First-principles data

Crystal	Space group	Case	Theory	Remark	Result	experimental value
DyCu2In intermetallic	#225	-	r2SCAN meta-GGA	-	near-Fermi-level density of states (DOS, window half-width ≈ 0.4 eV) 1.322 states/eV per atom; spin polarization around the Fermi energy -74.66 %; largest local magnetic moment (spin contribution) 4.774 μ_B	-
BaSrF2	R-3m	(11-20) surface, 6.6 Å film	HSE06 hybrid DFT	-	calculated band gap E_g 0.0 eV	-
Cs2MgFeH6	P-3m1	-	DFT-LDA	-	volume 15 Å³ per atom	-
LaAgZn2 intermetallic	#62	(001) surface plane, t_film = 15.3 Å	PET-OMAD-S (machine-learned potential)	-	surface energy σ 0.8 J m⁻²	-
molybdenum aluminum nitride Mo2AlN	#194	-	DFT (PBEsol)	-	near-Fermi-level density of states (DOS, window half-width ≈ 0.4 eV) 0.715 states/eV per atom	-
YAu2Ga2 intermetallic	#139	(100) surface plane, t_film = 7.9 Å	r2SCAN+SOC	-	vacuum work function 4.2 eV	-
silver(III) oxide	#43	-	r2SCAN meta-GGA	-	volume 13 Å³ per atom	volume 12.36 Å³/atom (diffraction)
Mg8In intermetallic	#139	neutral magnesium vacancy (next to 1 In and 11 Mg), supercell of 27 atoms, under magnesium-rich conditions	PET-OMat-S (machine-learned potential)	-	E_f 0.7 eV	-
Ta3B2As	#194	neutral interstitial tantalum, cell size N_atoms = 36	r2SCAN meta-GGA	-	largest host-atom relaxation distance 0.374 Å	-
zirconium diiodide	-	sulfur atom occupying an iodine lattice site (site 1 of 2) in a sheet, substituted fraction x = 1/24	HISS	doubtful	E_vac − E_CBM 3.6 eV	-
HfSeTe	-	neutral hafnium vacancy (next to 4 Se and 2 Te) in a sheet, 27-atom supercell, referenced to the pure elements	r2SCAN meta-GGA	-	E_f 5.6 eV	-
Ti3WAl2C2	P3m1	(11-20) surface, 7.5 Å film	r2SCAN+SOC	-	near-Fermi-level density of states (DOS, window half-width ≈ 0.2 eV) 0.544 states/eV per atom	-
MgZn5GeO8	Immm	-	SCAN+rVV10	-	volume 10 Å³ per atom	-
gold tin antimonide AuSn2Sb	#166	(10-10) surface plane, t_film = 7.3 Å	HSEsol	-	calculated band gap E_g 0.0 eV	-
tin carbide Sn7C	#215	-	DFT-LDA	-	near-Fermi-level density of states (DOS, window half-width ≈ 0.4 eV) 0.369 states/eV per atom	-
titanium telluride Ti2Te	#139	(001) surface plane, t_film = 13.1 Å	r2SCAN+SOC	-	calculated band gap E_g 0.0 eV	-